Ba$_2$ZnSe$_3$ (space group Pnma) / r²SCAN+rVV10 / density 5.42 g/cm³ / energy above competing phases -17 meV/atom / cohesive energy 4.26 eV/atom
CaYAu$_2$ (space group Fm$\bar{3}$m) / DFT-r2SCAN / theoretical band gap 0.0 eV
O1-nickel dioxide (space group P$\bar{3}$m1) / r²SCAN+U+rVV10 / net magnetic moment 0.0 μB per atom
La$_2$N (space group I4$_1$/amd) / DFT-PBEsol / formation energy -0.9 eV per atom
monoclinic thallium indium disulfide / r²SCAN+rVV10 / volume 27 Å³ per atom [measured: TlInS2 (P63/mmc): volume 23.63 Å³/atom (diffraction)]
cubic perovskite cesium lead fluoride / DFT-HSE06 / theoretical least direct gap 3.71 eV
potassium perrhenate (space group I4$_1$/a), temperature: 300 / Boltzmann equation in PET-MAD, on a structure that the potential relaxed and DFT didn't / share of the lattice thermal conductivity that is tunnelling between modes at 300 K by the Boltzmann equation in a learned potential 22 % / share of the heat-carrying phonons' scattering that is by four-phonon collisions at 300 K by the Boltzmann equation in a learned potential 19 % / free path beyond which half of the heat is carried at 300 K by the Boltzmann equation in a learned potential 9.7 nm
barium copper sulfur fluoride (space group P4/nmm) / DFT-r2SCAN / formation energy -2.3 eV per atom
MgBe$_2$F$_6$ (space group C2) / DFT-r2SCAN / volume 17 Å³ per atom
PdBe (space group P2$_1$3) / DFT-r2SCAN / root-mean-square Fermi velocity 5.38 10⁵ m/s
K$_2$CuAs (space group Cmcm) / r²SCAN, of the electrons alone, at long wavelengths / birefringence 0.545 / refractive index 2.448
WB$_2$O$_6$ (space group Cm) / DFT-r2SCAN / volume 15 Å³ per atom
LaBiSe (space group I4/mmm) / DFT-r2SCAN / density 7.92 g/cm³ / cohesive energy 4.56 eV/atom / states at Fermi level 0.085 per eV per atom
FePS (space group P21/c) / DFT-HSE06 / theoretical band gap 1.7 eV [measured: band gap 0.25 eV (arsenopyrite type, ceramic, thermal gap, from resistivity above 500 K, resistivity vs temperature)]
RbYZnS$_3$ (space group Cmcm) / DD-r²SCANH with spin-orbit coupling / theoretical band gap 4.4 eV
RaSrPbF$_6$ (space group Imm2) / DFT-HSE06 / theoretical band gap 6.3 eV